Computed values

* tetragonal Fe8Co3MnO16 (P-4m2, No. 115): DFT-r2SCAN maximum atom-resolved spin moment 4.280 μ_B
* orthorhombic SnReS2Te2 (Imm2, No. 44), (100) plane strained biaxially by +0.5%: DFT-r2SCAN a-axis lattice constant 6.907 angstrom, b lattice parameter 8.531 angstrom, cell length c 11.49 angstrom, density 6.123 g/cm^3, ⟨dNN⟩ 2.536 angstrom, min. Te–1NN distance 2.756 angstrom
* CuAu-ordered Ga2PAs: PBEsol0 computed band-gap energy 2.1 eV; vs lab value: Ga2PAs (alloy, F-43m): band gap = 2.0 eV (300 K)
* monoclinic ScYN2 (C2/m, No. 12), (001) plane strained biaxially by +1%: DFT-PBEsol cell volume per atom 13 Å3/atom